Formula  Symmetry  Theory  Formation energy per atom [eV/atom]  experiment
Ba₄OZn  #63  r²SCAN  -0.96  -
Li5Ni2(PO4)3  P-1  r2SCAN+U  -2.35  -
CaCu5-type Ni₅Y  -  r²SCAN  -0.29  formation enthalpy = -204.6 kJ/mol (298 K, experimental value quoted from Pasturel et al.)
ScTe₅  #63  r2SCAN+rVV10  -0.54  -
CuMn₂Pd₅  #139  r²SCAN  -0.35  -
GaO₆Sb₃  #36  r2SCANh  -1.42  -
Ba3Fe2O6  R-3  r²SCAN  -2.41  -
C₂GaTi₄  #194  r²SCAN  -0.80  -
F₂Fe  #136  HSEsol  -2.56  formation enthalpy = -706 kJ/mol (TiO2 type)
LiSbYb  #62  r2SCAN+rVV10  -1.06  -
AgPt₇Sb₂  #139  r²SCAN  -0.20  -
OZn₂Zr₄  #12  GGA-PBEsol  -0.98  -
BaPd2SbAs  I4/mmm  r²SCAN  -0.86  -
Ga₂S₄Y  #166  r2SCAN+rVV10  -1.22  -
LaZr4N5  I4/m  r²SCAN  -1.74  -
galena (PbS)  -  r2SCAN+rVV10  -0.67  formation enthalpy = -24 kcal/mol (galena, 298 K)
Sc3OsC4  Immm  r²SCAN  -0.55  -
HfScSn  #129  GGA-PBEsol  -0.54  -
ScCoP  Pnma  r²SCAN  -1.15  -
GeIn₅  #65  r²SCAN  0.10  -
Ga₄SSb₂Sn  #121  r2SCAN+rVV10  -0.23  -
Ni₄O₁₂P₃  #14  r2SCAN+U  -1.92  -
B₄HfNb  #71  r²SCAN  -0.93  -
TbCu2Al3  P6/mmm  r²SCAN  -0.49  -